## tetragonal LuScO2Br2 in No. 99
PBE+D3(BJ) results
V/N: 18.6 Å^3/atom

## VIrO4 in Cmmm, (100) surface, 9.4 Å film
RPBE results
density of states within about 0.2 eV of the Fermi energy: 0.694 states/eV per atom

## trigonal InGaAl2N4 in No. 156, magnesium on the gallium site (Mg_Ga), 1 in 4
GGA-PBEsol results
remark: doubtful
total spin magnetic moment of the cell: 0.191 μ_B
largest on-site spin moment: 0.074 μ_B

## trigonal ThRhAl in No. 157, neutral rhodium-site vacancy (V_Rh) (next to 6 Al and 3 Th), 27-atom cell
GGA-PBEsol results
density of states within about 0.4 eV of the Fermi energy: 0.703 states/eV per atom

## monoclinic Ga3AlP2As2 in No. 8, (010) facet, 7.9 Å film
r²SCAN results
E_vac − E_VBM: 5.51 eV

## beta-Ga2O3, (100) facet, 11.9 Å film
HSE06@PBE results
calculated energy band gap: 3.95 eV
experiment: bulk Ga2O3 (β, C2/m): optical gap = 4.7 eV (single crystal, (100) face, UV transmission)

## Cd4S3Te in P3m1, Cl substituting for S (site 2 of 3), 1 in 12
WC results
remark: doubtful: it includes the strain energy of another functional's geometry
substitution energy: 0.61 eV

## hexagonal HfWN2 in No. 187, neutral interstitial boron atom (B_i), 32-atom cell, from the pure elements
SevenNet-0 (machine-learned potential) results
formation energy E_f: -2.19 eV

## trigonal ordered Si0.5Ge0.5 in No. 156, (11-20) facet, 3.9 Å film, hydrogen-capped
GGA-PBE results
electron affinity χ: 2.57 eV

## tetragonal ordered PbS0.5Se0.5 in No. 99, (110) facet, 9.2 Å film
r²SCAN results
calculated energy band gap: 1.20 eV
experiment: bulk PbS0.5Se0.5 (alloy, Fm-3m): band gap = 0.33 eV (300 K)

## Hf6C5 in C2/m
PET-MAD-S 1.6 (machine-learned potential) results
remark: without LO-TO splitting
top zone-centre optical mode: 659 cm^-1

## Si4N4SeO in Cm, neutral N interstitial, 30-atom cell, from the pure elements
SevenNet-0+D3(BJ) (machine-learned potential) results
formation energy E_f: 3.38 eV

## CsCl-type SiRu, (110) facet, 10.3 Å film
GGA-PBE results
remark: doubtful: it includes the strain energy of another functional's geometry
γ_surf: 1.54 J/m²

## spinel FeNi2S4
GGA-PBEsol results
density of states within about 0.4 eV of the Fermi energy: 0.545 states/eV per atom

## willemite-II Si3N4 in No. 220, neutral nitrogen interstitial (N_i), 28-atom cell
GGA-PBE results
maximum host-atom displacement: 0.713 angstrom

## BeCoNiGe in F-43m, (110) surface, 3.9 Å film
GGA-PBEsol results
WF: 4.80 eV

## orthorhombic PdAuIn4Sb4 in No. 21, (010) facet, 5.9 Å film
LDA results
WF: 4.28 eV

## trigonal VPt3Se8 in No. 164, 2D sheet, 1 layer
PBE+D3(BJ) results
WF: 5.26 eV

## rhombohedral PtHg2GaPb2 in No. 166, germanium on the gallium site (Ge_Ga), 1 in 4
GGA-PBE results
lattice constant a: 4.738 angstrom
c-axis length: 24.31 angstrom
average distance from the dopant site to its 8 nearest neighbors: 2.962 angstrom
atomic volume change ΔΩ/Ω0: 0.019 %

## 4H-SiC, indium on the silicon site (In_Si) (site 2 of 2), 1 in 16
GGA-PBEsol results
lattice constant a: 3.108 angstrom
c-axis length: 10.25 angstrom
average distance from the dopant site to its 4 nearest neighbors: 2.116 angstrom
atomic volume change ΔΩ/Ω0: 2.951 %

## tetragonal Au2Pb in No. 141
GGA-PBE results
V/N: 22.4 Å^3/atom
experiment: Au2Pb (Fd-3m): volume = 20.75 Å³/atom (diffraction)

## trigonal MoSi4C5 in No. 156
r²SCAN results
lattice constant a: 3.092 angstrom
c-axis length: 13.10 angstrom

## β-AuSe in C2/m
GGA-PBEsol results
density of states within about 0.2 eV of the Fermi energy: 0.166 states/eV per atom
avg. Fermi velocity vF: 5.181 10⁵ m/s

## monoclinic ordered Si0.5Ge0.5O2 in No. 4
GGA-PBEsol results
calculated energy band gap: 4.42 eV

## orthorhombic ScGaAlN3 in No. 44, (010) facet, 4.4 Å film
optB88-vdW results
E_vac − E_VBM: 4.57 eV

## WNbS2Se2 in P3m1
PBE+D3(BJ) results
lattice constant a: 3.288 angstrom
c-axis length: 12.35 angstrom

## YCu4Al8 in Immm, neutral Y-on-Al antisite (14-fold site), 26-atom cell
GGA-PBE results
density of states within about 0.4 eV of the Fermi energy: 0.323 states/eV per atom

## rhombohedral VTaC2 in No. 166, (10-10) facet, 5.3 Å film
LDA results
density of states within about 0.2 eV of the Fermi energy: 0.514 states/eV per atom

## rhombohedral CuAlTi2O6 in No. 146
BLYP results
V/N: 10.4 Å^3/atom

## orthorhombic ZrTa2C3 in No. 71, (001) facet, 19.3 Å film
vdW-DF-cx results
WF: 4.13 eV

## orthorhombic ordered ZrSi0.5Ge0.5 in No. 31, (100) facet, 9.6 Å film
r²SCAN+D3(BJ) results
γ_surf: 2.01 J/m²

## ZnIn2S4, bismuth on the zinc site (Bi_Zn) in a sheet, under +1.2% of biaxial strain in its plane, 1 in 4
PBE+rVV10L results
remark: doubtful
WF: 3.85 eV